When Nb (Im-3m) is measured, the mean surface energy is 2.1 J/m² (high temperature, near melting point). Within EAM (force field), a (111) slab of Nb (6.6 Å film) is found to have a surface energy of 2.5 J/m². A two-dimensional structure of WO2 (space group R3m) (2 layers) was studied in PET-OMAD-S+D3(BJ) (machine-learned potential), where its cleavage energy equals 0.7 J/m². A neutral vacant arsenic site (site 2 of 3) in ordered GaAs0.75Sb0.25 (space group R3m) (32-atom cell, from the pure elements) was studied in MACE-MPA-0 (machine-learned potential), where its formation energy equals 2.6 eV. Within PBE, molybdenum at the niobium position (next to 3 C and 3 N) in Nb3CN2 (space group P-6m2) (1 in 12) (remark: doubtful: it includes the strain energy of another functional's geometry) is found to have a substitution energy of 0.4 eV. As measured, bulk PbO (P4/nmm) has a smallest direct gap of 2.84 eV (300 K, optical absorption). A two-dimensional structure of litharge (PbO) (3 layers) was studied in HSE06@PBE, where its theoretical smallest direct gap equals 3.019 eV. Experiment gives bulk InGaO3 (β-Ga2O3 type, C2/m) a band gap of 3.3 eV (approximate). Within PBE+D3(BJ), a (10-10) slab of hexagonal InGaO3 (8.6 Å film) is found to have a theoretical smallest direct gap of 1.325 eV. Experiment gives C (graphene monolayer on H-terminated SiC, P63/mmc) a work function of 4.79 eV (monolayer, film, frequency-modulated Kelvin probe force microscopy). A sheet of graphite (C) (space group P63/mmc) (1 layer) was studied in TPSS (remark: doubtful), where its work function equals 4.1 eV. Within WC, YCu (space group Pm-3m) is found to have a density of states within about 0.4 eV of the Fermi level of 0.723 states/eV per atom. Within LDA, a (001) slab of Ta3Ge4Si2 (space group C2) (6.7 Å film) is found to have a work function of 4.6 eV. In experiments on Fe (Im-3m), the ordered moment is 2.18 μB (for Fe, net of 3d and 4s parts, neutron diffraction). Within optB88-vdW, bcc Fe (space group Im-3m) is found to have a density of states within about 0.2 eV of the Fermi level of 0.984 states/eV per atom, a mean Fermi velocity of 4.125 10⁵ m/s, a spin polarisation near the Fermi level of 42.29 % and a largest spin moment on one atom of 2.082 μB. Within PBE, Li2TaNbO6 (space group R3) is found to have a lattice constant a of 5.184 Å and a lattice constant c of 13.95 Å. Within SCAN, Au4N3Br2Cl (space group C2) (remark: doubtful: it includes the strain energy of another functional's geometry) is found to have an energy of mixing from Au4N3Cl3 and Au4N3Br3 in the C2 structure of 8.057 meV/atom. Within LDA, silicon at the arsenic position in NaCl-type SnAs (1 in 16) is found to have a substitution energy of 0.8 eV. YScGeSiO7 (space group P1) was studied in r2SCAN (remark: doubtful: it includes the strain energy of another functional's geometry), where its energy of mixing from Y2GeSiO7 and Sc2GeSiO7 in the Cm structure equals -3.938 meV/atom. Within PBE, a (11-20) slab of GaAlO3 (space group R3c) (9.9 Å film) is found to have an ionization potential of 7.1 eV. A (010) slab of Zn2SiO4 (space group Pbam) (4.7 Å film) was studied in PBEsol, where its ionization potential equals 5.2 eV. Within PBEsol+U, tin at the phosphorus position in beta-CrPO4 (space group Cmcm) (25% Sn) (remark: not the ground state) is found to have a net spin moment of the cell of 11 μB and a largest spin moment on one atom of 2.883 μB. Within HSE06, the (0001) surface of beta-Si3N4 (space group P63/m) (5.9 Å film) is found to have an ionization potential of 7.0 eV. Within PBEsol, a neutral vacant ruthenium site in Ru2CoAl3 (space group Cmmm) (24-atom cell) is found to have a mean outward shift of the defect site's first shell of neighbours of -0.012 Å and a largest shift of a host atom of 0.040 Å. Measurements on GaAs (F-43m) find a band gap of 1.43 eV (zincblende). Within PBE+D3, zinc-blende GaAs (space group F-43m) is found to have a theoretical band gap of 0.3 eV. Within LDA, a (100) slab of ScVGe2 (space group Pmn2_1) (3.7 Å film) is found to have a work function of 4.2 eV. CaLa5 (space group C2/m) was studied in PET-OMat-S (machine-learned potential), where its volume equals 38 Å³ per atom. A (010) slab of PtNiCu2 (space group Cm) (6.6 Å film) was studied in EAM (force field), where its surface energy equals 2.4 J/m². Within r2SCAN, CoNiSi4 (space group P4/mmm) is found to have a lattice constant a of 3.771 Å and a lattice constant c of 5.330 Å. Within HSE06@PBE, a (101) slab of KInTe2 (space group I4/mcm) (5.7 Å film) is found to have a theoretical smallest direct gap of 2.632 eV. The (001) surface of ZrGeO4 (space group I41/a) (5.3 Å film) was studied in HSE06@PBE, where its theoretical band gap equals 5.3 eV. Within PBE, germanium at the aluminum position (next to 6 Al, 2 Cu and 3 Ni) in NiCuAl3 (space group P3m1) (1 in 18) is found to have a lattice constant a of 4.115 Å, a lattice constant c of 4.913 Å, a mean distance from the doped site to its 11 nearest neighbours of 2.698 Å and a change in volume per atom of 0.088 %. Within PBEsol, a neutral In vacancy in AlInN2 (space group R3m) (28-atom cell) is found to have a theoretical gap between filled and empty levels of 0.276 eV. Within PBEsol, a neutral vacant aluminum site (site 1 of 2) in hexagonal tungsten bronze-type AlF3 (24-atom cell) is found to have a net spin moment of the cell of 3 μB and a largest spin moment on one atom of 0.394 μB. Within PBE, TiAl3-type Pd3In (space group I4/mmm) (remark: doubtful: it includes the strain energy of another functional's geometry) is found to have a formation energy of -0.4 eV per atom. A two-dimensional structure of α-AgF2 (space group Pbca) (1 layer) was studied in vdW-DF, where its work function equals 7.7 eV. A neutral As-on-P antisite in Al3PAsSb (space group P3m1) (24-atom cell) was studied in r2SCAN, where its mean outward shift of the defect site's first shell of neighbours equals 0.054 Å and its largest shift of a host atom equals 0.062 Å.